Calculated properties

[DFT (r2SCAN)] BiMoO4 (Cmcm), (021) surface: E_surf = 0.9 J/m2
[hybrid DFT (HSE06)] Ce2 O6 Th1 (Immm): calculated E_gap = 3.5 eV
[r2SCAN's bands fitted to HSE06's (with spin-orbit coupling)] Ba3 O1 Sb3 Ta1 (Pnma): Eg of the adopted band structure in HSE06 with spin-orbit interaction = 1.18 eV
[DFT (r2SCAN)] Mo2 Ti2 V1 (R-3m): rigidity modulus = 49 GPa, tensile modulus = 134 GPa
[DFT (r2SCAN)] Al2 Ca3 N4 (C2/c): κL along a at room temperature (BTE, r2SCAN) = 5.45 W/(m·K), phonon thermal conductivity along b at room temperature from r²SCAN Boltzmann transport calculations = 5.50 W/(m·K), lattice contribution to the c-axis thermal conductivity at room temperature from Boltzmann transport theory at the r2SCAN level = 6.41 W/(m·K), MFP below which phonons contribute 50% of κ_lat at room temperature (r²SCAN, BTE) = 43.6 nm, Tr(κL)/3 of the isotopically pure material at room temperature (BTE, r2SCAN functional) = 5.84 W/(m·K), 4ph scattering rate Γ_4ph normalised by the total rate for heat-carrying modes at room temperature (BTE with r2SCAN force constants) = 8.5 %
[DFT (r2SCAN)] WOsB2 (Amm2): bulk modulus B0 = 364 GPa
[rev-vdW-DF2] Al1 C1 O1 Sc1 (P6_3mc): magnetization M = 0.0 μB per atom
[DFT (r2SCAN)] Ag1 As2 In3 Te2 (P-4m2): volume = 31 Å³ per atom
[DFT (r2SCAN)] Ga5P3Te3 (Cm), (101) surface: E_surf = 0.5 J/m2
[DFT (r2SCAN)] AgCd2AlTe4 (I-4), (100) surface: E_surf = 0.4 J/m2
[r2SCAN+U] Lu3CuO6 (P-1): magnetization M = 0.0 μB per atom
[DFT (r2SCAN)] magnesium sulfide (MgS) (F-43m): volume = 23 Å³ per atom [lab value: MgS (Fm-3m): volume 17.61 Å³/atom (diffraction)]
[DFT (r2SCAN)] Fe1 O6 Sb1 Zr1(0001) surface (P312): E_surf = 1.5 J/m2
[r2SCAN+rVV10] Ge1 Hf1 (Pnma): middle principal plasma frequency normalised by the highest = 0.98, solar-weighted absorptance of a planar surface = 45 %, visible light transmission (VLT) at 10 nm film thickness = 25 %, localised surface plasmon Q factor (−ε1/ε2) for 633 nm light = 0.00, reflectivity R(λ = 633 nm) = 51 %, difference in reflectivity between polarization directions at a wavelength of 633 nm = 6 points
[DFT (r2SCAN)] Mg1 O2 Zn1 (I-42d): volume = 12 Å³ per atom
[DFT (r2SCAN)] Bi1 Lu1 O3 (R3c): rigidity modulus = 31 GPa, tensile modulus = 79 GPa